Simulation summary

## Cs2MgBr4 (space group I4/mmm)
r2SCAN meta-GGA results
atomic volume: 37.1 Å3/atom

## Mn2CoSb (space group P4/nmm)
r2SCAN meta-GGA results
atomic volume: 14.7 Å3/atom

## FeTi5Sn2O16 (space group Pmmm)
r2SCAN+U results
atomic volume: 10.8 Å3/atom

## Cs4SnSe4 (space group Pnma)
r2SCAN meta-GGA results
atomic volume: 43.8 Å3/atom

## Fe10BeSi6 (space group P-31m)
r2SCAN meta-GGA results
atomic volume: 11.0 Å3/atom

## GeSb2Se4 (space group R3m)
r2SCAN+rVV10 results
atomic volume: 25.9 Å3/atom

## CrSnAsO6 (space group P42nm)
HSE06 hybrid DFT results
atomic volume: 10.2 Å3/atom

## Pd5Cd (space group Cmmm)
r2SCAN meta-GGA results
atomic volume: 15.5 Å3/atom

## AcInTe (space group P4/nmm)
DFT (PBEsol) results
atomic volume: 32.4 Å3/atom

## Li2ZnOsO6 (space group R3)
r2SCAN+rVV10 results
atomic volume: 9.7 Å3/atom

## ZnIn2(P2S6)2 (space group P2)
r2SCAN+rVV10 results
atomic volume: 21.8 Å3/atom

## Pd9Zn3B (space group P-3m1)
r2SCAN meta-GGA results
atomic volume: 14.2 Å3/atom

## CaBe8C3N2 (space group P-3m1)
r2SCAN meta-GGA results
atomic volume: 7.6 Å3/atom

## Tm2Re3Si4 (space group P21/c)
r2SCAN meta-GGA results
atomic volume: 15.8 Å3/atom

## BaSrSc6Ti2Os6Sb2 (space group Pmm2)
r2SCAN meta-GGA results
atomic volume: 21.1 Å3/atom

## NaNi2Si2 (space group I4/mmm)
r2SCAN meta-GGA results
atomic volume: 14.5 Å3/atom

## TiFeSi2 (space group Pbam)
r2SCAN meta-GGA results
atomic volume: 12.8 Å3/atom
expt.: volume = 13.05 Å³/atom (diffraction)

## Al2S3 (space group Cc)
r2SCAN meta-GGA results
atomic volume: 21.9 Å3/atom

## Sr2Mg3Se5 (space group C2/m)
r2SCAN+rVV10 results
atomic volume: 24.3 Å3/atom

## tungsten diboride (space group R-3m), spin-unpolarized
r2SCAN meta-GGA results
atomic volume: 9.3 Å3/atom
expt.: WB2 (P6/mmm): volume = 8.03 Å³/atom (diffraction)

## Al6O (space group P3m1)
r2SCAN+rVV10 results
atomic volume: 14.3 Å3/atom

## magnesite (magnesium carbonate)
HSE06 hybrid DFT results
atomic volume: 9.3 Å3/atom
expt.: volume = 9.32 Å³/atom (diffraction)

## V10S21 (space group P-1)
r2SCAN+rVV10 results
atomic volume: 18.6 Å3/atom

## Na3LiNiSn4O12 (space group P2/m)
r2SCAN meta-GGA results
atomic volume: 12.9 Å3/atom